PBEsol+DMFT gives La2NiZnC (P4/mmm) a highest long-lived on-site d-electron moment in the paramagnetic (PM) phase of 0.085 μB, a largest instantaneous d-shell moment m_inst of 1.103 μB and a m*/m_band of 1.084. DFT-r2SCAN predicts that orthorhombic RbKBr2F2 (Cmcm, #63) ((100)-plane biaxial strain: +3%) has a static k value of 11.6. DFT-HSE06 predicts that ε-Bi2O3 (Pccn) (+3% biaxial strain in the (100) plane) has a calculated energy gap of 3.35 eV. As measured, Bi2O3 (phase not stated) has a band gap of 2.8 eV (n-type electrode). Hartree-Fock gives rhombohedral InAl4P5 (R3m, #160) (remark: without LO-TO splitting) an ω_max(Γ) of 508 cm^-1. HISS predicts that Sr2NbO4 (I4/mmm) (at 10 GPa) has a mean density of states in a window of roughly ±0.2 eV centred on E_F of 0.244 states/eV per atom. DFT-HSE06 gives GaBNP (P3m1) (-1.5% biaxial strain in the (10-10) plane) a calculated energy gap of 1.48 eV. DFT-PBEsol predicts that rhombohedral Na2SrGeBr6 (R3, #146) (in the unit cell of Na2SrSnBr6) (remark: without LO-TO splitting) has an ω_max(Γ) of 158 cm^-1. revPBE0 gives N (C2/c) (-1% uniaxial strain along [001]) a calculated energy gap of 10.41 eV. As measured, N2 (Pa-3) has an optical gap of 8.5 eV (film, 6 K, VUV absorption). PET-OMat-S (machine-learned potential) predicts that hexagonal CSi3 (P-6m2, #187) ((0001)-plane biaxial strain: +2.25%) has a volume of 15.3 Å3/atom. mBEEF predicts that δ′-NbN (P63/mmc) (+1% biaxial strain in the (11-20) plane) has a volume of 10.6 Å3/atom. In experiments on unstrained NbN (P63/mmc), the volume is 10.55 Å³/atom (diffraction). DFT-PBEsol predicts that tetragonal Zr3Sc3Ru2Rh4 (I4/mmm, #139) has a C33 of 264.2 GPa, a C44 of 60.41 GPa, a VRH Poisson's ratio of 0.337, a polycrystalline longitudinal sound velocity of 5.474 km s⁻¹, a transverse elastic wave velocity in the polycrystal of 2.712 km s⁻¹ and a Debye temperature from elastic constants of 355.1 K. DFT-r2SCAN predicts that triclinic ZnScTlSSe3 (P1, #1) has a volume of 27.4 Å3/atom.